Calculated properties

Zr$_{2}$Lu$_{3}$YP$_{6}$ (Amm2, No. 38) | PET-OMAD-S (machine-learned potential) | volume: 19.6 Å³ per atom
Mg$_{2}$STe (P3m1, No. 156) | HSE06 hybrid DFT | volume: 27.8 Å³ per atom
HfTaPdSb3 (I212121) | r²SCAN+SOC | volume: 21.2 Å³ per atom
RuVHf$_{2}$ (P4/mmm, No. 123) | DFT-LDA (remark: not the ground state; doubtful) | volume: 16.3 Å³ per atom
Co$_{8}$Pd (I4/mmm, No. 139), +2% isotropic strain within the (001) plane | r2SCAN meta-GGA | volume: 11.5 Å³ per atom
Zr$_{3}$GeO$_{8}$ (I$\bar{4}$2m, No. 121), +2% isotropic strain within the (110) plane | PET-MAD-S 1.6 (machine-learned potential) | volume: 11.3 Å³ per atom [experimental value: unstrained Zr3GeO8 (I-42m): volume 10.91 Å³/atom (diffraction)]
Al$_{2}$Au$_{3}$Ca (P6/mmm, No. 191) | PET-OMAD-S (machine-learned potential) | volume: 19.1 Å³ per atom
In$_{6}$Ir (P4/mmm, No. 123), +3% isotropic strain within the (110) plane | HSE06 hybrid DFT | volume: 24.7 Å³ per atom
NbOBr$_{2}$I (C2/m, No. 12) | HSE06+D3(BJ) | volume: 26.7 Å³ per atom
Mg$_{5}$BaP$_{4}$ (P$\bar{3}$m1, No. 164) | DFT-LDA | volume: 21.2 Å³ per atom
Ni$_{2}$Pt$_{3}$Co$_{3}$ (Fmmm, No. 69) | EAM (force field) | volume: 12.2 Å³ per atom
Ga2Al2PAs3 (Fmm2) | PET-OMat-S (machine-learned potential) | volume: 22.9 Å³ per atom
Zr$_{2}$ScAl (Pmm2, No. 25) | r2SCAN meta-GGA | volume: 21.4 Å³ per atom
Al$_{5}$Rh$_{3}$ (Cmm2, No. 35) | r2SCAN meta-GGA | volume: 14.1 Å³ per atom
TaAuCu (P-6m2) | DFT-LDA | volume: 14.9 Å³ per atom
Mg₂Cd₄TeSSe₄ (C2/m), under biaxial strain of -2.25% in the (001) plane | SevenNet-l3i5 (machine-learned potential) | volume: 22.7 Å³ per atom